Bi2InSbTe6 in Cm, sheet, 2 layers | PBE+D3(BJ) (remark: doubtful) | electron affinity 4.8 eV
Ge1 O4 Ti1 in Cmmm, (010) face, 6.5 Å film | PBE | electron affinity 6.0 eV
wurtzite aluminum arsenide in P6<sub>3</sub>mc, (11-20) face, 8.0 Å film | WC | electron affinity 3.8 eV; vs expt.: AlAs (zincblende, F-43m): electron affinity = 3.5 eV (298 K)
O2 S1 Te1 Zr2 in P2<sub>1</sub>, (100) face, 11.6 Å film | LDA | electron affinity 4.6 eV
ZrTiN2I2 in Pmm2, sheet, 2 layers | HSE06 (remark: doubtful) | electron affinity 4.6 eV
Li2ZrN2 in P-3m1, (10-11) surface, 10.0 Å film | r2SCAN | electron affinity 2.0 eV
Ga2Al3As3Sb2 in R3m, (11-20) surface, 4.2 Å film | PBEsol | electron affinity 3.8 eV
Al1 As1 P1 Tl1 in Pm, (010) face, 10.4 Å film | PBE | electron affinity 4.3 eV
PtSSe, sheet | PBE (remark: doubtful) | electron affinity 4.6 eV
Ge1 O6 Te2 in P2<sub>1</sub>/c, (010) face, 6.9 Å film | PBEsol+D3(BJ) | electron affinity 3.9 eV
rock-salt NaCl in Fm-3m, (110) surface, 11.9 Å film | PBE | electron affinity 2.0 eV; vs expt.: NaCl (Fm-3m): electron affinity = 0.8 eV (published photoelectric threshold minus luminescence-excitation gap)
As2Te3 in C2/m, sheet, 3 layers | PBEsol+D3 | electron affinity 4.2 eV
Ga1 Se1 Te1 Tl1 in P3m1, 2D form, 2 layers | LDA (remark: doubtful) | electron affinity 5.3 eV
Al2Ge2O7 in C2/c, (001) surface, 13.7 Å film | PBEsol | electron affinity 4.5 eV
HgCdSTe in R3m, (11-20) surface, 8.7 Å film | revPBE | electron affinity 4.0 eV
Ba1 Na1 P1 in P-62m, (10-10) face, 20.4 Å film | HSE06@PBE | electron affinity 1.6 eV
iridarsenite (iridium diarsenide) in P2<sub>1</sub>/c, (010) face, 6.1 Å film | HSE06@PBE | electron affinity 4.4 eV
sphalerite-type cadmium telluride, (110) face, 9.2 Å film | HSE06@PBE | electron affinity 3.5 eV; vs expt.: CdTe (cubic, F-43m): electron affinity = 4.28 eV
Bi3 Sb1 Te6 in Cm, 2D form, 1 layer | PBE+D4 | electron affinity 4.3 eV
Hf3 S1 Se7 Ti1 in Cm, 2D form, 1 layer | PBE | electron affinity 5.2 eV
germanium phosphide, 2D form | HSE06@PBE | electron affinity 3.7 eV
Bi1 Sb1 Se1 Te2 in P2<sub>1</sub>/m, 2D form, 2 layers | r2SCAN+rVV10 | electron affinity 4.5 eV
BiTaTe4 in Pmn21, (100) surface, 7.7 Å film | HSE06 | electron affinity 4.2 eV
Mg2CdHg2S5 in I-4m2, (100) surface, 8.2 Å film | PBE+D3 (remark: doubtful: the cells may differ in a second way, such as a distortion that only some of them made, so their differences needn't come from the stated change) | electron affinity 4.1 eV
Mo1 S1 Te1 in R3m, 2D form, 2 layers | WC (remark: doubtful) | electron affinity 3.4 eV
ferroelectric lithium tantalate in R3c, (11-20) face, 10.3 Å film | PBEsol | electron affinity 3.4 eV
Rb2SnF6 in P-3m1, (10-10) surface, 10.7 Å film | HSE06 | electron affinity 1.6 eV
α-quartz SiO2 in P3221, (0001) surface, 9.1 Å film | PBEsol | electron affinity 4.7 eV; vs expt.: SiO2 (amorphous): electron affinity = 0.9 eV (298 K)
β-Si3N4 in P63/m, (0001) surface, 5.8 Å film | r2SCAN | electron affinity 3.7 eV; vs expt.: Si3N4 (amorphous): electron affinity = 2.1 eV
2H-WSSe in P63mc, sheet, 2 layers | HSE06 (remark: doubtful) | electron affinity 3.2 eV
Al3 As1 P1 Sb1 in Imm2, (010) face, 8.2 Å film | PBE | electron affinity 4.2 eV
Pb1 Se1 Sn4 Te4 in I4mm, (110) face, 6.4 Å film | PBE | electron affinity 3.5 eV